First-principles data

Task: estimate the HSE06 hybrid DFT result for the (100) face of Al₅NiPtBa (space group #44) (6.2 Å film).
Answer: theoretical band gap 0.00 eV

Q: What does MS2 give for SnMgYb (space group #189) (remark: doubtful: it includes the strain energy of another functional's geometry)?
A: The formation energy is -0.59 eV per atom.

Q: What does HSE06+D3 give for a freestanding sheet of GaBNP (space group #12) (3 layers) (remark: doubtful: the k-points may have missed a band edge, or a crossing of bands)?
A: The ionization potential is 5.90 eV.

Q: What does HSE06 hybrid DFT give for Mo6GaSi (space group Pm-3)?
A: The density of states within about 0.4 eV of the Fermi level is 0.379 states/eV per atom.

Q: What does PET-OMat-S (machine-learned potential) give for a vanadium-for-Sn substitution in Cu3Au-type SnNi₃ (1 in 8)?
A: The substitution energy is -0.13 eV.

Q: What does HISS give for the (10-10) surface of Pt3Bi4Te2 (space group P31m) (6.1 Å film)?
A: The work function is 4.68 eV.

Q: What does DFT (PBEsol) give for the (110) face of RhNbTaTi (space group #99) (4.5 Å film)?
A: The density of states within about 0.2 eV of the Fermi level is 1.157 states/eV per atom.

Task: estimate the HISS result for a freestanding sheet of Ga₂Fe₂S₅ (space group #194) (2 layers) (remark: not the ground state; doubtful).
Answer: theoretical band gap 2.01 eV

Q: What does DFT (PBEsol) give for VNb₅ (space group #12) (remark: without LO-TO splitting)?
A: The highest zone-center phonon frequency is 232 cm⁻¹.

Q: What does r2SCAN+rVV10 give for the (11-20) face of Co₂RhMo (space group #156) (8.0 Å film)?
A: The density of states within about 0.2 eV of the Fermi level is 0.945 states/eV per atom, the spin polarisation near the Fermi level is -22.31 % and the largest spin moment on one atom is 2.168 μB.

Q: What does optB88-vdW give for a neutral N interstitial in CaAg3Ga2 (space group P6/mmm) (36-atom cell, from the pure elements) (remark: doubtful: it includes the strain energy of another functional's geometry)?
A: The formation energy is 0.28 eV.

Q: What does DFT (PBEsol) give for GaZn₅Ca₆ (space group #65)?
A: The lowest optical phonon at the zone centre (negative if imaginary) is 48.82 cm⁻¹.

Task: estimate the r2SCAN meta-GGA result for the (10-11) surface of Y2C electride (space group R-3m) (9.1 Å film).
Answer: work function 2.88 eV
In the lab, Y2C (R-3m) shows a work function of 2.9 eV (polycrystal, photoelectron spectroscopy).

Q: What does r2SCAN+rVV10 give for neutral antisite vanadium on the Cr sublattice in CrV₆Ge (space group #200) (32-atom cell)?
A: The density of states within about 0.4 eV of the Fermi level is 0.892 states/eV per atom.

Q: What does r2SCAN meta-GGA give for a neutral Ru vacancy (V_Ru) in AlRuZr (space group #63) (36-atom cell, from the pure elements)?
A: The formation energy is 2.37 eV.

Task: estimate the rev-vdW-DF2 result for a neutral Se vacancy (next to 2 Pd and 1 Sn) in a sheet of PdSnSe4 (36-atom cell).
Answer: electron affinity 5.24 eV

Task: estimate the DFT-LDA result for CsHSe (space group #160) (remark: doubtful: it relaxed to a cell whose proportions differ from the given one's by over 8%).
Answer: theoretical band gap 2.46 eV

Task: estimate the HSE06 hybrid DFT result for a neutral native Mg interstitial (Mgᵢ) in Ni₄MgCa₂Sb₃ (space group #115) (30-atom cell).
Answer: density of states within about 0.4 eV of the Fermi level 0.303 states/eV per atom

Task: estimate the DFT (PBEsol) result for Sn2GeSi (space group C2/m).
Answer: volume 27.7 Å³ per atom

Q: What does HISS+SOC give for the (010) face of SnRhTe (space group #14) (9.9 Å film) (remark: doubtful: the gap is so narrow that the bands may be crossed or inverted)?
A: The theoretical smallest direct gap is 0.311 eV.

Q: What does HISS give for Cu₄Pt₃ (space group #139)?
A: The theoretical band gap is 0.00 eV.

Task: estimate the DFT-LDA result for the (11-20) face of HgCaO₂ (space group #194) (5.3 Å film).
Answer: theoretical smallest direct gap 2.004 eV

Task: estimate the HSE06 hybrid DFT result for the (110) surface of CoPt4 (space group I4/m) (8.6 Å film) (remark: doubtful).
Answer: work function 5.25 eV

Task: estimate the r2SCAN+D3(BJ) result for MoTaSe₄ (space group #6).
Answer: density of states within about 0.2 eV of the Fermi level 0.481 states/eV per atom